Calculated properties

Q: What does r²SCAN+rVV10 give for SrTaCu2As3 in Pnma?
A: The ΔHf is -0.6 eV/atom.

Task: estimate the r²SCAN result for MnPd4Te in I4/mmm.
Answer: modulus of rigidity 28 GPa and tensile modulus 71 GPa

Task: estimate the r²SCAN result for MgAlB15C in P21/c (no spin).
Answer: volume 8 Å^3/atom

Q: What does r²SCAN give for Mo3N2H in P63/mmc?
A: The volume is 10 Å^3/atom.

Task: estimate the r²SCAN result for L12 Sc3In.
Answer: largest local moment 0.48 μB, μ_0M_s 0.24 T, abs(P(EF)) 72 % and energy of the lowest non-ferromagnetic order relative to the ferromagnetic state 11 meV per magnetic atom
In the lab, Sc3In (P63/mmc) shows an ordered moment of 0.045 μB (for Sc, zero-field magnetization extrapolated to T = 0). In the lab, Sc3In (hexagonal, P63/mmc) shows a saturation moment per atom of 0.045 μB.

Q: What does G0W0 from r²SCAN, before the exciton give for RbBaNbO4 in P4/nmm?
A: The theoretical fundamental gap from G0W0 without electron–hole interaction is 3.24 eV.

Task: estimate the r²SCAN result for Co5Si3 in P63/mcm.
Answer: modulus of rigidity 89 GPa and tensile modulus 231 GPa

Q: What does r²SCAN give for Nb2Cr4C3 in P4mm?
A: The volume is 12 Å^3/atom.

Q: What does r²SCAN+rVV10 give for YPSe3 in P-1?
A: The ΔHf is -1.1 eV/atom.

Task: estimate the r²SCAN result for V6PS in Pm-3.
Answer: modulus of rigidity 136 GPa and tensile modulus 338 GPa

Task: estimate the r²SCAN result for Zr3CoZn in Cmmm.
Answer: volume 19 Å^3/atom

Task: estimate the r²SCAN+U result for Cs2NiCoO4 in P-1.
Answer: total magnetic moment per atom 0.0 Bohr magnetons per atom

Q: What does r²SCAN give for CsMnCdBi2 in P42/mmc?
A: The total magnetic moment per atom is 0.8 Bohr magnetons per atom.

Task: estimate the r²SCAN result for Li3Pt6Al in Cmmm.
Answer: volume 14 Å^3/atom

Q: What does r²SCAN+U+rVV10 give for Co2ClF3 in R-3m (remark: the magnetic order is undecided)?
A: The largest local moment is 2.65 μB, the μ_0M_s is 0.77 T and the energy of the lowest non-ferromagnetic order relative to the ferromagnetic state is 0.0 meV per magnetic atom.

Task: estimate the GGA-PBEsol result for MnFeAl2 in I4/mmm.
Answer: volume 12 Å^3/atom

Task: estimate the r²SCAN result for Ti3W4B8 in P42mc.
Answer: ΔHf -0.8 eV/atom

Task: estimate the the RPA on a reaction (on r²SCAN's orbitals) result for MgAl2Se4 in R-3m (reaction: release_Se).
Answer: ΔE (RPA) for Se(s) loss 1.81 eV per Se atom

Task: estimate the a fit to the RPA's screening (on r²SCAN's bands) result for zinc-blende CdTe in F-43m.
Answer: screening wave vector 1.13 Å⁻¹

Task: estimate the an independent-particle absorption spectrum (r²SCAN, shifted to HSE06's gap) result for LiInSnP2S in Pca21 (gap: HSE06, wavelength: 589, thickness: 500).
Answer: theoretical optical absorption edge minus bandgap 0.08 eV, refractive index at 589 nm 3.06 and birefringence at 589 nm 0.064

Q: What does r²SCAN give for BaTiP2 in C2/c?
A: The ΔHf is -1.1 eV/atom.

Q: What does r²SCAN+U give for CuCoInO4 in P-1?
A: The volumetric mass density is 6.11 g/cc and the ΔE vs. competing phases is 187 meV per atom.

Task: estimate the r²SCAN+DMFT at 600 K with a fixed double counting result for BaTi2Bi2 in I4/mmm (double counting: fixed, bands: r2scan, kelvin: 600).
Answer: spectral weight on magnetic ions normalised to the total at the poorer edge of the DMFT energy gap, assigned 0 if there is no gap or a broad band sets it 0.00 %

Q: What does r²SCAN give for gadolinium aluminum garnet (Gd3Al5O12) (remark: the magnetic order is undecided)?
A: The largest local moment is 6.87 μB, the μ_0M_s is 0.00 T and the energy of the lowest non-ferromagnetic order relative to the ferromagnetic state is -1 meV per magnetic atom.

Q: What does r²SCAN+rVV10 give for FeNi2Bi in Pmna?
A: The ΔHf is 0.0 eV/atom.

Q: What does PBEsol+DMFT at 600 K with a fixed double counting, paramagnetic give for Fe3N3H2 in Cm (double counting: fixed, bands: pbesol, kelvin: 600)?
A: The DMFT gap in the paramagnetic phase is 0.0 eV, the largest screened local moment along one axis from paramagnetic DMFT is 2.95 μB and the largest instantaneous local magnetic moment along one axis from DMFT is 3.17 μB.

Task: estimate the r²SCAN result for LaCoGe in P4/nmm.
Answer: ΔHf -0.6 eV/atom

Q: What does r²SCAN+U give for Co2GeO5 in P-1?
A: The total magnetic moment per atom is 0.0 Bohr magnetons per atom.

Task: estimate the r²SCAN+rVV10 result for PH4Br in P4/nmm.
Answer: total magnetic moment per atom 0.0 Bohr magnetons per atom

Task: estimate the r²SCAN result for IrB in I41md.
Answer: ΔHf -0.2 eV/atom

Task: estimate the r²SCANh result for GaRuO4 in I41md.
Answer: total magnetic moment per atom 0.0 Bohr magnetons per atom

Task: estimate the r²SCAN result for Hf2Ti3C4(0 0 1) surface in C2/m.
Answer: surface energy 2.3 J/m²